Simulation summary

DFT (PBEsol) run on La2NCl3 [Ibam, #72] finished: lattice constant a = 6.821 Å, lattice constant b = 13.69 Å, lattice constant c = 6.069 Å, density = 4.666 g/cm³, mean distance to the nearest neighbour = 2.623 Å, shortest distance from Cl to its first shell of neighbours = 2.880 Å [lab value: a = 13.758, b = 6.922, c = 6.185 Å (on the paper's own axes)]
DFT (PBEsol) run on LaVO3 [Pm-3m, #221] (remark: not the ground state) finished: lattice constant a = 3.841 Å, density = 6.970 g/cm³, mean distance to the nearest neighbour = 2.080 Å [lab value: a = 3.91 Å (perovskite)]
DFT (PBEsol) run on Al6P3As2Sb [C2, #5] finished: lattice constant a = 12.64 Å, lattice constant b = 5.650 Å, lattice constant c = 7.998 Å, density = 3.227 g/cm³, mean distance to the nearest neighbour = 2.419 Å, β of the conventional cell = 108.5 °
PBE+D3(BJ) run on Sn3ZnO4 [P4mm] finished: lattice constant a = 3.871 Å, lattice constant c = 9.184 Å, density = 5.859 g/cm³, mean distance to the nearest neighbour = 2.157 Å
DFT (PBEsol) run on Li3OCl [Pm-3m], +1.5% biaxial strain in the (111) plane finished: lattice constant a = 3.872 Å, density = 2.067 g/cm³, mean distance to the nearest neighbour = 2.093 Å, shortest distance from O to its first shell of neighbours = 1.936 Å, longest distance from O to its first shell of neighbours = 1.936 Å, strain normal to the (111) plane = -0.601 % [lab value: unstrained Li3OCl (antiperovskite, Pm-3m): a = 3.91 Å]
DFT (PBEsol) run on ZrWAl6 [C2/m], +2% biaxial strain in the (001) plane finished: lattice constant a = 9.584 Å, lattice constant b = 3.921 Å, lattice constant c = 7.630 Å, density = 5.558 g/cm³, mean distance to the nearest neighbour = 2.711 Å, shortest distance from W to its first shell of neighbours = 2.684 Å
DFT (PBEsol) run on D022 NbAl3 finished: lattice constant a = 3.823 Å, lattice constant c = 8.568 Å, density = 4.611 g/cm³, mean distance to the nearest neighbour = 2.703 Å [lab value: a = 3.845, c = 8.601 Å (diffraction); NbAl3 (DO22, I4/mmm): density 4.5 g/cm³ (approximate)]
DFT-LDA run on Cd2Mn3O8 [C2/m, #12], +1.5% isotropic strain within the (010) plane finished: lattice constant a = 10.78 Å, lattice constant b = 5.660 Å, lattice constant c = 4.934 Å, density = 6.052 g/cm³, mean distance to the nearest neighbour = 1.915 Å, shortest distance from O to its first shell of neighbours = 1.827 Å [lab value: Cd2Mn3O8 (C2/m): a = 10.8, b = 5.8, c = 4.93 Å (powder X-ray diffraction, on the paper's own axes)]